{"formula": "Ba2SiSe3S2", "sg": "Cm", "xc": "MACE-MPA-0 (machine-learned potential)", "V/N [A^3/atom]": 30.3}
{"formula": "GeAs2Te4", "sg": "#166", "case": "Cl atom occupying a Ge lattice site (ClGe), on 1 of 4 sublattice sites", "xc": "mBEEF", "calculated widest DOS gap near the Fermi level E_F [eV]": 0.311, "calculated HOMO-LUMO energy gap ΔE_HL [eV]": 0.000}
{"formula": "CoNi3Al3", "sg": "#44", "case": "(100) surface plane, 6.6 Å thin film", "xc": "EAM (force field)", "surface energy σ [J/m²]": 2.26}
{"formula": "LaYAg2", "sg": "Fm-3m", "case": "Pt substituting for Ag, 1 in 16", "xc": "vdW-DF", "density of states within about 0.4 eV of the Fermi energy [states/eV per atom]": 0.941}
{"formula": "Sc2PdCu", "sg": "P4/mmm", "xc": "MS-B86bl", "density of states within about 0.2 eV of the Fermi energy [states/eV per atom]": 0.646, "mean magnitude of the group velocity on the Fermi surface [10⁵ m/s]": 5.405}
{"formula": "CsTlZn2Sb2", "sg": "#164", "case": "(11-20) surface plane, 11.3 Å thin film", "xc": "vdW-DF3-opt1", "electron affinity [eV]": 3.23}
{"formula": "SrAgBi", "sg": "#216", "xc": "HSE06", "V/N [A^3/atom]": 30.7, "measured": "SrAgBi (P63/mmc): volume = 29.10 Å³/atom (diffraction)"}
{"formula": "NbRh2Pt", "sg": "P4/mmm", "case": "neutral Pt vacancy, 32-atom cell", "xc": "HSE06", "density of states within about 0.4 eV of the Fermi energy [states/eV per atom]": 0.455}
{"formula": "potassium pentavanadate", "sg": "#157", "case": "Ti atom occupying a vanadium lattice site (Ti_V) (4-fold site), on 1 of 10 sublattice sites", "xc": "r2SCAN", "net magnetic moment of the simulation cell (spin only) [Bohr magnetons]": 1, "max. atomic spin moment m_s [Bohr magnetons]": 0.264}
{"formula": "Mg2YPd5", "sg": "#139", "xc": "r2SCAN", "cell parameter a [Å]": 4.202, "c-axis length [Å]": 14.90}
{"formula": "Ti2Rh6B", "sg": "Fm-3m", "case": "neutral Ti vacancy, 36-atom cell", "xc": "HSE06", "density of states within about 0.4 eV of the Fermi energy [states/eV per atom]": 0.472}
{"formula": "In6GaPAs6", "sg": "#160", "case": "neutral Ga antisite on the As site (GaAs) (site 1 of 6), 42 atoms per supercell, pure elements as reference", "xc": "mBEEF", "remark": "doubtful: it includes the strain energy of another functional's geometry", "defect formation energy [eV]": 2.09}